{"formula": "Ba2LaTaO6", "sg": "#12", "case": "(001) plane strained biaxially by -3%", "xc": "HSE06", "computed energy gap [eV]": 4.92}
{"formula": "WCu3", "sg": "#221", "case": "keeping the WRu3 lattice", "xc": "HSE03", "computed energy gap [eV]": 0.00}
{"formula": "Zn6Se2TeS3", "sg": "#1", "xc": "PBEsol+D3(BJ)", "computed energy gap [eV]": 1.62}
{"formula": "Mg3Cd2HgTe6", "sg": "P3m1", "xc": "HSE06", "computed energy gap [eV]": 1.41}
{"formula": "ditungsten boride", "sg": "#140", "case": "(110) plane strained biaxially by +1.5%", "xc": "HSE06", "computed energy gap [eV]": 0.00, "measured": "unstrained W2B (I4/mcm): band gap 0 eV (a metal, no gap)"}
{"formula": "Ra2LaSbO6", "sg": "#148", "case": "+1.5% axial strain along [11-20] at fixed cross-section", "xc": "DD-r2SCANH", "computed energy gap [eV]": 6.63}
{"formula": "V6PtNi", "sg": "#200", "xc": "SCAN+rVV10", "computed energy gap [eV]": 0.00}
{"formula": "Ca3La3Rh3PdPt2", "sg": "#5", "xc": "PBEsol", "remark": "doubtful: it relaxed to a cell whose proportions differ from the given one's by over 8%", "computed energy gap [eV]": 0.00}
{"formula": "Sc3Sb2", "sg": "#166", "xc": "HISS", "computed energy gap [eV]": 0.00}
{"formula": "scheelite-type barium molybdate", "xc": "r2SCAN", "computed energy gap [eV]": 4.46, "measured": "band gap 4.43 eV (Urbach fit of absorption edge)"}
{"formula": "NaLa2TaO6", "sg": "P21/c", "xc": "DD-RSH-CAM", "computed energy gap [eV]": 7.11}
{"formula": "tricalcium tungstate", "sg": "#12", "xc": "OFR2", "computed energy gap [eV]": 3.13, "measured": "Ca3WO6 (P21/c): band gap 3.6 eV (powder, diffuse reflectance)"}
{"formula": "Co2Zn2Ge", "sg": "#164", "xc": "TM", "computed energy gap [eV]": 0.00}
{"formula": "B19 WIr", "sg": "#51", "xc": "r2SCAN+rVV10", "computed energy gap [eV]": 0.00}
{"formula": "CaPd2As4", "sg": "#139", "xc": "HSE06", "computed energy gap [eV]": 0.00}
{"formula": "B3P2Sb", "sg": "#156", "xc": "HISS", "computed energy gap [eV]": 0.79}
{"formula": "Li2InBiCl6", "sg": "#148", "xc": "HSE06", "computed energy gap [eV]": 3.64}
{"formula": "ordered Cd0.5Zn0.5Te", "sg": "#26", "xc": "HSE06", "computed energy gap [eV]": 1.82}
{"formula": "ordered Mg0.5Zn0.5O", "sg": "#186", "case": "under 6 GPa pressure", "xc": "PBEsol", "computed energy gap [eV]": 1.73, "measured": "Mg0.5Zn0.5O (alloy, P63mc): band gap 4.5 eV (film)"}
{"formula": "Na3AgLi2Sb2", "sg": "P3m1", "xc": "HSE06", "computed energy gap [eV]": 0.72}
{"formula": "chalcopyrite lithium indium telluride", "sg": "#122", "case": "(110) plane strained biaxially by +1.6%", "xc": "B1WC", "computed energy gap [eV]": 2.17, "measured": "unstrained LiInTe2 (tetragonal, I-42d): band gap 1.5 eV (direct)"}
{"formula": "SrCuBi", "sg": "#194", "xc": "LDA", "computed energy gap [eV]": 0.00}
{"formula": "CsIn2ClBr2", "sg": "#139", "xc": "GW (G₀W₀@r2SCAN)", "computed energy gap [eV]": 3.52}
{"formula": "Ta4Nb2Mo", "sg": "#65", "xc": "LDA", "computed energy gap [eV]": 0.00}